Computed values

Compound & Space group & System & experiment & Theory & Remark & Result \\
\hline
α-Ta5Si3 & I4/mcm, no. 140 & (001)-plane biaxial strain: +1% & - & SevenNet-l3i5 (machine-learned potential) & - & energy relative to the unstrained cell 2.790 meV/atom; mean in-plane stress, positive in tension 2.757 GPa \\
NaSn3 & Pm-3m, no. 221 & - & - & AM05 & - & bulk modulus 39 GPa \\
B1 NaI & - & (110)-plane biaxial strain: +1.6% & unstrained NaI (Fm-3m): volume 33.90 Å³/atom (diffraction) & GGA-PBEsol & - & volume 33.3 Å³/atom \\
2H-NbSe2 & P63/mmc & - & volume 21.44 Å³/atom (diffraction) & r2SCAN+rVV10 & - & volume 22.5 Å³/atom \\
Ti4NiP & P4/mcc, no. 124 & (100)-plane biaxial strain: +0.75% & - & GGA-PBEsol & - & density of states within about 0.4 eV of the Fermi level 1.030 states/eV per atom; energy relative to the unstrained cell 0.953 meV/atom \\
InAlSb2 & P-4m2, no. 115 & -1% uniaxial deformation along [100] & - & PET-MAD-S 1.6 (machine-learned potential) & - & lowest optical phonon at the zone centre (negative if imaginary) 47.61 cm⁻¹ \\
Ag2GaAlO4 & Pc, no. 7 & - & - & SevenNet-0 (machine-learned potential) & - & bulk modulus 101 GPa \\
HfSi2C3 & P3m1, no. 156 & - & - & r2SCAN+rVV10 & - & volume 11.4 Å³/atom \\
PdAs & Cmc21, no. 36 & constrained to the NiAs lattice & - & GGA-PBEsol & - & mean distance to the nearest neighbour 2.307 Å; mean distance from the Pd site to its 8 nearest neighbours 2.498 Å \\
Ag2CoSn & Fm-3m, no. 225 & - & - & LDA & - & net magnetic moment 0.24 μB/atom \\
CoNi3B2 & C2 & -1.2% biaxial strain in the (100) plane & - & GGA-PBE & - & net magnetic moment 0.03 μB/atom \\
SiP2O7 & P63/m, no. 176 & - & - & PBEsol+D3 & - & mean electron effective mass 0.54 m_e \\
ZrTiGe2Si2 & P2, no. 3 & (001)-plane biaxial strain: +0.5% & - & r²SCAN & - & density of states within about 0.4 eV of the Fermi level 0.346 states/eV per atom; energy relative to the unstrained cell 0.545 meV/atom; mean in-plane stress, positive in tension 1.269 GPa \\
Li2HgI4 & P-42m, no. 111 & - & - & HSE & - & computed smallest direct gap 2.610 eV \\
InGaN2 & P3m1 & P3m1 order with 12% unlike pairs & - & GFN1-xTB (tight binding) & - & volume 14.9 Å³/atom \\
BaSrZr2O6 & Imm2, no. 44 & (010)-plane biaxial strain: -1% & - & SevenNet-l3i5+D3(BJ) (machine-learned potential) & - & energy relative to the unstrained cell 3.165 meV/atom; mean in-plane stress, positive in tension -3.519 GPa \\
In4SbAs2P & P-42m, no. 111 & (110)-plane biaxial strain: -3% & - & r²SCAN & doubtful: the gap is so narrow that the bands may be crossed or inverted & computed band gap 0.12 eV \\
NaPdFeF6 & P42nm & - & - & PBE+U & - & computed gap between filled and empty bands at the mesh's k-points, which can be wider than the band gap (0 if under 0.1 eV) 1.26 eV \\
BaClBr & P4/nmm, no. 129 & - & - & vdW-DF-cx & - & computed smallest direct gap 4.566 eV \\
TlCl & Fm-3m & +1.5% shear strain between [110] and [001] & unstrained TlCl (Pm-3m): band gap 3.22 eV (indirect) & LDA & - & computed band gap 2.25 eV \\
LiCl & P63mc, no. 186 & [0001]–[11-20] shear strain: +4.5% & LiCl (Fm-3m): highest zone-centre phonon 201 cm⁻¹ (film, far-infrared transmission) & PET-MAD-S 1.6 (machine-learned potential) & without LO-TO splitting & highest zone-center phonon frequency 375 cm-1 \\
TaW6Mo & P2/m & - & - & GGA-PBEsol & - & shortest distance from Ta to its first shell of neighbours 2.742 Å; longest distance from Ta to its first shell of neighbours 2.775 Å \\
NbN & P63mc, no. 186 & - & - & PET-OMat-S (machine-learned potential) & - & energy relative to the rocksalt structure 179.5 meV/atom \\
W & Im-3m & -4.5% biaxial strain in the (001) plane & unstrained W (Im-3m): volume 15.85 Å³/atom (298 K, diffraction) & GFN1-xTB (tight binding) & - & volume 16.4 Å³/atom \\